DFT results

With r2SCAN+D3(BJ)-ATM, we obtain for Na2CaHfTe4 (space group P2/m) (-1% biaxial strain in the (010) plane) a volume of 29.5 A^3/atom.

Calculations on Nb3TiSi2Sn2 (space group P-3m1) (P-3m1 order with 5% unlike pairs) with r2SCAN yield an electronic density of states near the Fermi level (within about 0.4 eV) of 0.479 states/eV per atom and an energy relative to the P3m1 ordering of -1.389 meV/atom.

Calculations on Y3ZrRh4 (space group P4/mmm) (+2% biaxial strain in the (001) plane, other dimensions held) with r2SCAN yield a mean nearest-neighbour distance of 2.926 Å, a shortest Y–neighbor distance in the first coordination shell of 2.965 Å and a distance from Y to its farthest first-shell neighbor of 3.498 Å.

Calculations on C6H14O5 (space group C2) (at 4.5 GPa) with DD-r2SCANH yield a computed bandgap of 9.89 eV.

With LDA, we obtain for carbon diselenide (CSe2) (space group P42/mnm) (at 2 GPa) an electron effective mass of 0.52 m_0.

With WC, we obtain for orthorhombic SiS2 (space group Ibam) (-4.5% biaxial strain in the (010) plane) an optical absorption threshold at 10 per micron of 3.998 eV, a R at 589 nm of 15.51 %, a real part of the complex refractive index at 589 nm of 2.299, an imaginary refractive index (589 nm) of 0.000, a real part of the complex refractive index at 193 nm of 2.724 and an imaginary refractive index (193 nm) of 1.442.

With r2SCAN, we obtain for TiSiP (space group P4/nmm) (+1.5% uniaxial strain along [110], other dimensions held) a mean nearest-neighbour distance of 2.500 Å, a shortest Si–neighbor distance in the first coordination shell of 2.395 Å and a distance from Si to its farthest first-shell neighbor of 2.700 Å.

With SevenNet-0 (machine-learned potential), we obtain for Pb3O4 (space group P42/mbc) (+1% biaxial strain in the (100) plane) a strain energy Es of 0.434 meV/atom and an average of the two in-plane principal stresses (tension taken as positive) of 0.331 GPa.

With r2SCAN, we obtain for RuO2 (space group P42/mnm) an electronic density of states near the Fermi level (within about 0.2 eV) of 0.510 states/eV per atom, an arithmetic mean of the Voigt and Reuss shear moduli of 103.8 GPa, an E_VRH of 277.6 GPa, an elastic constant C11 of 322.0 GPa, an elastic constant C12 of 270.5 GPa and an elastic constant C13 of 209.0 GPa.

With RPA@r2SCAN, we obtain for MoTe2 (space group C2/m) an E_form of -0.31 eV/atom. Measurements on MoTe2 (P21/m) find a formation enthalpy of -84 kJ/mol, or -0.2902 eV/atom (powder, 298.15 K, quoted from O'Hare and Hope).

Calculations on Rb2KCrI6 (space group P-3m1) with PBEsol+SOC yield a maximum spin magnetic moment on a single atom of 3.042 μB and a largest magnitude of the atomic orbital moment μL of 0.080 μB.

With SevenNet-0 (machine-learned potential), we obtain for BaCu2O2 (space group I41/amd) (+2% uniaxial strain along [100]) a strain energy Es of 1.465 meV/atom and a σ (uniaxial, tension positive) of 1.352 GPa.

With HSE06, we obtain for Na2HI (space group P4/mmm) an E_form of -0.64 eV/atom.

Calculations on BaZrTiO5 (space group C2/c) with N12-SX yield a computed min. direct gap of 5.283 eV and a median of the energy distribution of optical transitions of 9.657 eV.

Calculations on Mg3P2O8 (space group Cmce) (+1% biaxial strain in the (001) plane) with PBEsol yield an electron effective mass of 0.43 m_0.

Calculations on Sr2MgGa3 (space group Cm) with MACE-MPA-0 (machine-learned potential) yield a volume of 25.6 A^3/atom.